DFT results

Within DFT (PBEsol), calcite-type ScBO₃ [R3̄c] (+3.6% shear deformation between [0001] and [11̄00]) (remark: doubtful: differences from other cells or methods may come from unequal k-meshes, smearings or other settings) is found to have a lowest optical phonon at the zone centre (negative if imaginary) of 166.4 cm⁻¹.

When ZnSe (F-43m) is measured, the formation enthalpy is -170 kJ/mol (give or take 0.022, at room temperature, by oxide-melt solution calorimetry). Within PBE+D3(BJ), wurtzite ZnSe is found to have a formation energy of -0.65 eV per atom.

As measured, TiZrSe4 (P2/m) has a volume of 23.13 Å³/atom (diffraction). TiZrSe₄ [P4/nbm] was studied in DFT (PBE), where its volume equals 23.2 Å³ per atom.

Within DFT (PBEsol), SnSiO₄ [C2] is found to have a lattice constant a of 5.243 Å, a lattice constant b of 9.297 Å, a lattice constant c of 8.909 Å, a density of 3.224 g/cm³, a mean distance to the nearest neighbour of 1.705 Å and a β of the conventional cell of 90.78 °.

A free-standing 2D crystal of BiSb₃S₆ (uniaxial strain of +0.5% in the sheet plane, transverse to the shortest primitive vector) was studied in PBE0@PBE, where its calculated smallest direct gap equals 2.970 eV.

AlGa₂InAs₄ [Cm] (at the lattice parameters of InGa₂AlP₄) was studied in r2SCAN meta-GGA, where its mean distance to the nearest neighbour equals 2.387 Å and its mean distance from the As site to its 4 nearest neighbours equals 2.415 Å.

alpha2-GaTi₃ (uniaxial strain ∥ [112̄0]: -0.75%) was studied in AM05, where its calculated band gap equals 0.00 eV.

Within SevenNet-0+D3(BJ) (machine-learned potential), Ga4P2AsSb [Pmm2] (+1% biaxial strain in the (100) plane) is found to have a volume of 22.6 Å³ per atom.

AlGa₂As₃ [Imm2] (-2% equibiaxial strain in (001)) was studied in DFT (PBEsol), where its lowest optical phonon at the zone centre (negative if imaginary) equals 73.20 cm⁻¹.

Within CHGNet 0.3.0 (machine-learned potential), VTi₅O₁₀ [Amm2] is found to have a volume of 11.9 Å³ per atom.

Within DFT-LDA, NiCoO₃ [R3̄] is found to have a net magnetic moment of 0.00 μB per atom.

Within HSE06@PBE, SnSi₂O₆ [C2] is found to have a calculated smallest direct gap of 5.581 eV.